DFT results

At the PBEsol level, the point defect V_{Y}^{0} (12-fold site) in Y4RuIr (C2/c) (24-atom supercell) shows a density of states within about 0.4 eV of the Fermi energy of 0.748 states/eV per atom. According to PBEsol, the point defect K_{Sr} (11-fold site) in Sr6PtBi2 (P-62m) (sublattice concentration 1/18) has a density of states within about 0.4 eV of the Fermi energy of 0.616 states/eV per atom. According to HSE06, NiSiSe (Pca2_1) (remark: doubtful) has a calculated bandgap energy of 0.38 eV. At the HSE12s+SOC level, the (110) facet of TaWGe2Si2 (P4/mmm) (thickness t = 9.3 Å) shows a work function φ of 4.39 eV. According to PBEsol, V2RhC (P63/mmc) has a lowest optical-branch frequency at the BZ center (negative for an imaginary mode) of 76.61 cm-1. At the r²SCAN level, the point defect Au_{i}^{0} in Au6CuInSn8 (P-3m1) (48 atoms per supercell, pure elements as reference) shows a defect formation enthalpy ΔHf of -0.59 eV. At the HISS level, the (110) facet of rutile molybdenum(IV) oxide (thickness t = 3.5 Å) (remark: doubtful) shows an electron affinity (EA) of 5.65 eV. According to HSE06, Co2Pt3Ni4 (C2/m) has a heat of formation of -0.34 eV atom⁻¹. According to r²SCAN, a (110) film of Fe4CoAl (thickness ≈ 8 Å, Ga substituted for the outermost Al) has a work function φ of 4.82 eV. At the PBEsol level, a sheet of GaAlSe3 shows an electron affinity (EA) of 4.12 eV. According to HSE06, Al substituting for Bi in Y2BiO2 (I4/mmm) (1 in 5) has a density of states within about 0.4 eV of the Fermi energy of 0.191 states/eV per atom. According to r2SCAN+rVV10, the point defect Cr_{Sn} in stannite-type Cu2HgSnTe4 (sublattice concentration 1/4) (remark: doubtful: it includes the strain energy of another functional's geometry) has a substitution energy of 0.47 eV. At the r²SCAN level, PdTl2F5 (P4/mmm) shows an a of 5.980 angstrom and a c lattice constant of 4.229 angstrom. According to GW (G₀W₀@r2SCAN), the point defect Ga_{Al}^{0} in Ga2AlN3 (C222_1) (48-atom supercell) has a calculated largest Eg near the Fermi energy of 3.773 eV and a calculated energy gap between occupied and unoccupied states of 3.773 eV. In the lab, Ga2AlN3 (alloy, P63mc) shows a band gap of 4.09 eV (film, photoluminescence peak). According to r2SCAN+SOC, the point defect V_{Pd}^{0} (14-fold site) in YPd4Al3 (R-3m) (32-atom supercell) has a density of states within about 0.4 eV of the Fermi energy of 0.389 states/eV per atom. According to r2SCAN+D3(BJ), CaScCuSe3 (P2_1/m) has an average volume per atom of 21.6 Å^3/atom. According to HSE06, vanadium substituting for titanium (site 2 of 2) in gamma-trititanium pentaoxide (sublattice concentration 1/12) has a density of states within about 0.4 eV of the Fermi energy of 0.041 states/eV per atom, a spin polarization P close to the Fermi level of 9.78 %, a net μ_spin per cell of 1 μB and a highest spin moment of any atom of 2.091 μB. According to SCAN, the (100) facet of ordered AlP0.5As0.5 (Pca2_1) (thickness t = 6.8 Å) has a calculated smallest valence-to-conduction band gap at the same k-point of 2.323 eV. At the SCAN+rVV10 level, In4Ga2B2As7N (Cm) (long dopant–dopant distance) shows a calculated energy gap between occupied and unoccupied states of 0.000 eV. At the EAM (force field) level, Ti3Mo2Ni (P4/mmm) shows a second-order elastic constant C44 of 90.28 GPa and a ν_VRH of 0.303. At the HSE06 level, Si substituting for Sb (site 1 of 2) in hexagonal GeSb4Te7 (P-3m1) (1 in 16) shows a calculated largest Eg near the Fermi energy of 0.390 eV and a calculated energy gap between occupied and unoccupied states of 0.000 eV. Experimentally, GeSb4Te7 (amorphous) has an optical gap of 0.5 eV (film, optical transmission). At the M06-SX level, the point defect Mn_{Sb} in tetradymite-type Sb2SeTe2 (R-3m) (sublattice concentration 1/14) (remark: doubtful: the moment doesn't fit the electron count, so bands are partly filled on this k-mesh) shows a calculated largest Eg near the Fermi energy of 0.496 eV, a calculated energy gap between occupied and unoccupied states of 0.000 eV, a net μ_spin per cell of 4.25 μB and a highest spin moment of any atom of 4.452 μB. In the lab, undoped Sb2SeTe2 (R-3m) shows a band gap of 0.34 eV (296 K, optical transmission). At the r²SCAN level, LiLuS2 (I4_1/amd) shows a second-order elastic constant C33 of 82.78 GPa, a second-order elastic constant C44 of 39.58 GPa, a ν_VRH of 0.213, an isotropic aggregate VP of 4.857 km s⁻¹, a polycrystalline transverse sound velocity of 2.933 km s⁻¹ and a Debye temperature derived from elastic moduli of 358.8 K. According to r²SCAN, a neutral Pt vacancy in Rb2PtH4 (P42/mnm) (56-atom cell) (remark: doubtful: the result may have an error that comes from the set-up or the analysis) has an average outward relaxation of the first-neighbor shell around the defect of -0.524 angstrom. According to PBEsol, CsRbSc2S4 (Pm) has an energy relative to the composition-weighted average of CsScS2 and RbScS2 in their R3m forms of 4.587 meV/atom. According to HSE06, Ir3Ni4 (I4/mmm) has a density of states within about 0.4 eV of the Fermi energy of 0.782 states/eV per atom. According to AM05, TaMoRh8 (Cmmm) (remark: doubtful: it includes the strain energy of another functional's geometry) has an energy relative to the composition-weighted average of MoRh4 and TaRh4 in their I4/mmm forms of -10.93 meV/atom. At the PBEsol level, the (11-20) facet of Ag3Te (P6_3/mmc) (thickness t = 9.2 Å) shows a surface energy of 0.48 J/m². At the EV93 level, the (010) facet of BaTeI (Immm) (thickness t = 16.2 Å) shows an electron affinity (EA) of 3.12 eV. At the PBEsol level, the (11-20) facet of Pd2In3 (P-3m1) (thickness t = 4.5 Å) (remark: doubtful) shows a density of states within about 0.2 eV of the Fermi energy of 0.461 states/eV per atom. According to rMS-RPBEl, Pd3Se4 (C2/m) has a density of states within about 0.2 eV of the Fermi energy of 0.442 states/eV per atom. According to HSE06, the point defect V_{Pd}^{0} (site 2 of 3) in Sr2CaPd4Sb3 (P-4m2) (30 atoms per supercell, pure elements as reference) (remark: doubtful: it includes the strain energy of another functional's geometry) has a defect formation enthalpy ΔHf of 1.36 eV.